Simulation summary

Hg<sub>5</sub>Ga<sub>2</sub>Se<sub>8</sub>(001) surface in #119; r²SCAN+rVV10; surface energy 0.32 J/m2
La3Ag4Si4 in Immm; r2SCAN; volume 22.0 Å³/atom
HfTi<sub>2</sub>O<sub>6</sub> in #14, spin-unpolarized; r2SCAN; formation energy -3.46 eV/atom
RuRh<sub>8</sub> in #139; r2SCAN; formation energy 0.00 eV/atom
MnCo2Al4 in R-3m; r2SCAN; volume 13.2 Å³/atom
ordered SrHf<sub>0.75</sub>Ti<sub>0.25</sub>O<sub>3</sub>(112) surface in #2; r2SCAN; surface energy 1.39 J/m2
Er<sub>2</sub>Al(102) surface in #62; r2SCAN; work function 2.94 eV
InGeTe in #166; rev-vdW-DF2; formation energy -0.16 eV/atom
LaCu<sub>6</sub>Si<sub>2</sub> in #123; r2SCAN; shear modulus 60 GPa; Young's modulus 156 GPa
BaNb2O6 in Pbam; HSE06; computed least direct gap 4.73 eV; computed band gap with spin-orbit coupling 4.14 eV; density 5.60 g/cm³; energy above competing phases -52 meV/atom [observed: BaNb2O6 (C2221): band gap = 3.77 eV (powder, diffuse reflectance); BaNb2O6 (orthorhombic): density = 5.44 g/cm³ (298 K)]
Ta<sub>2</sub>WB<sub>2</sub>(211) surface in #127; r2SCAN; work function 4.25 eV
Y<sub>3</sub>Au<sub>4</sub>Al<sub>7</sub>(100) surface in #12; r2SCAN; surface energy 1.31 J/m2
Fe<sub>3</sub>GaGe<sub>2</sub> in #191; r2SCAN; density 7.30 g/cm³; energy above competing phases -3 meV/atom; cohesive energy 4.18 eV/atom; states at Fermi level 0.30 per eV per atom
MnTi<sub>2</sub>O<sub>6</sub> in #136; r²SCAN+U; formation energy -2.80 eV/atom
InSbS in #12; rev-vdW-DF2; formation energy -0.33 eV/atom
ScHf4N5 in I4/m; r2SCAN; volume 11.5 Å³/atom
ferropseudobrookite (FeTi<sub>2</sub>O<sub>5</sub>); Slack's formula on r²SCAN+U's elastic constants; lattice thermal conductivity at 300 K by Slack's formula 5.0 W/(m K)
Sc<sub>2</sub>TiO<sub>5</sub> in #36; r2SCAN; flatness of the equilibrium shape 1.202; share of the equilibrium shape on its main form of face 46 %; mean surface energy of the equilibrium shape 1.00 J/m²; sphericity of the equilibrium shape 0.86
Ba<sub>3</sub>SiO<sub>5</sub> in #140; DD-RSH-CAM with spin-orbit coupling; computed band gap 6.50 eV
Sm<sub>3</sub>Ga<sub>5</sub>O<sub>12</sub> garnet; HSE06; volume 12.0 Å³/atom
Hg<sub>2</sub>SnSe<sub>4</sub> in #82; r²SCAN+rVV10; bulk modulus 35 GPa
TiNi7 in P-6m2; r2SCAN; formation energy -0.15 eV/atom
beta-SrAl<sub>2</sub>O<sub>4</sub> in #182; r2SCAN; density 3.49 g/cm³; energy above competing phases 45 meV/atom; cohesive energy 6.18 eV/atom
TbB in R-3m; r²SCAN+D4; density 8.26 g/cm³; energy above competing phases 37 meV/atom; states at Fermi level 0.62 per eV per atom
Cd<sub>2</sub>Ti<sub>3</sub>O<sub>8</sub>(111) surface in #12; r2SCAN; surface energy 0.97 J/m2
TiPd<sub>3</sub>Al in #63, neutral Pd vacancy; r2SCAN; change of the net moment by a vacancy 0.00 μB
NaNi4As3 in P4/mmm, (102) surface; the study of adsorption in HSE06+D4 (starting from r²SCAN's structures); adsorption energy of H by HSE06+D4 0.11 eV; adsorption energy of CO by HSE06+D4 -1.37 eV; adsorption energy of H less that of CO by HSE06+D4 1.48 eV
V<sub>2</sub>W<sub>4</sub>Mo<sub>3</sub> in #164; r2SCAN; volume 15.2 Å³/atom
MnAl<sub>15</sub>W<sub>8</sub>O<sub>48</sub> in #5; HSE06; density 6.69 g/cm³; energy above competing phases 75 meV/atom
YPt<sub>2</sub>Si<sub>2</sub> in #129; r2SCAN; density 10.37 g/cm³; energy above competing phases -63 meV/atom; cohesive energy 6.13 eV/atom; states at Fermi level 0.44 per eV per atom
Ca<sub>4</sub>Ta<sub>2</sub>O<sub>9</sub> in #165; r2SCAN; bulk modulus 128 GPa
Ba<sub>2</sub>CaWO<sub>6</sub>(100) surface in #87; r2SCAN; ionization potential 5.33 eV